Calculations on rutile GeO2 (under uniaxial strain of +1.5% in the [001] direction) with PBEsol (remark: without LO-TO splitting) yield a highest-frequency Γ mode without LO–TO splitting of 814 cm-1. Experiment gives unstrained GeO2 (rutile-type, P42/mnm) a highest zone-centre phonon of 873 cm⁻¹ (300 K, micro-Raman spectroscopy).
Calculations on RuNiCu2Al4 (Pmmm) with PET-OMat-S (machine-learned potential) (remark: without LO-TO splitting) yield a highest-frequency Γ mode without LO–TO splitting of 399 cm-1.
With LDA, we obtain for Y2BiO2 (I4/mmm) ((001)-plane biaxial strain: +1.5%) (remark: without LO-TO splitting) a highest-frequency Γ mode without LO–TO splitting of 540 cm-1.
With PET-OMAD-S (machine-learned potential), we obtain for HgAg3 (Pm-3m) (lattice parameters set to HgTi3 values) (remark: without LO-TO splitting) a highest-frequency Γ mode without LO–TO splitting of 167 cm-1.
With PET-OMAD-S (machine-learned potential), we obtain for NbSiC2 (P63mc) (at 20 GPa) (remark: without LO-TO splitting) a highest-frequency Γ mode without LO–TO splitting of 813 cm-1.
Calculations on TaHfC2 (P-6m2) with PET-OMAD-S (machine-learned potential) (remark: without LO-TO splitting) yield a highest-frequency Γ mode without LO–TO splitting of 710 cm-1.
With PET-OMat-S (machine-learned potential), we obtain for MnVP2 (P-3m1) (remark: without LO-TO splitting) a highest-frequency Γ mode without LO–TO splitting of 383 cm-1.
With PBEsol, we obtain for Ba2ZrGeO6 (Fm-3m) (remark: without LO-TO splitting) a highest-frequency Γ mode without LO–TO splitting of 749 cm-1.